Simulation summary

rhombohedral TiVO3 in R-3, rhombohedral by DFT (PBE) -> net moment 0.00 μB/atom
orthorhombic titanium orthosilicate (TiSiO4) in Cmmm, orthorhombic, uniaxially strained by +3% along [001] by GW (G0W0@PBE) -> calculated band gap 2.86 eV
tetragonal CuMnO2 in P4/mmm, tetragonal by PW91 -> net moment 0.00 μB/atom
tetragonal In2TiMoO6 in P4/mmm, tetragonal by MACE-MPA-0 (machine-learned potential) (remark: without LO-TO splitting) -> top optical phonon 492 cm-1
AuTlTe2 in I-4m2, -2.25% biaxial strain in the (001) plane by PBEsol+D4 -> volume 27.1 Å³/atom
antiperovskite ZnCNi3 by DFT (PBE) -> energy of formation -0.08 eV/atom
tetragonal InLiO in P4/mmm, tetragonal, biaxial ε∥ = -2.25%, (001) plane by DFT (LDA) -> volume 12.1 Å³/atom
InGaAlSb3 in P3m1 by DFT (PBEsol) (remark: doubtful) -> shear modulus (Hill average) 23.00 GPa, Young's modulus (Hill average) 59.60 GPa, elastic constant C11 80.15 GPa, elastic constant C12 38.14 GPa, elastic constant C13 26.43 GPa, elastic constant C33 95.34 GPa
zinc-blende ZnTe by PBE0@PBE -> calculated smallest direct gap 2.788 eV; vs observed: band gap 2.26 eV (cubic, 300 K)
wurtzite SiGe by DFT (LDA) -> calculated band gap 0.33 eV; vs observed: Si0.5Ge0.5 (alloy, amorphous): optical gap 1.43 eV (film, hydrogenated a-Si,Ge:H, about 50 at.% Ge, magnetron sputtered, Tauc plot)
AgLaNb2O7 in I-4m2, at 10 GPa by PET-MAD-S 1.6 (machine-learned potential) -> volume 13.5 Å³/atom; vs observed: AgLaNb2O7 (I41/acd) at ambient pressure: volume 14.63 Å³/atom (diffraction)
hcp copper in P63/mmc, hexagonal by DFT (LDA) -> lowest optical phonon at the zone centre (negative if imaginary) 115.8 cm⁻¹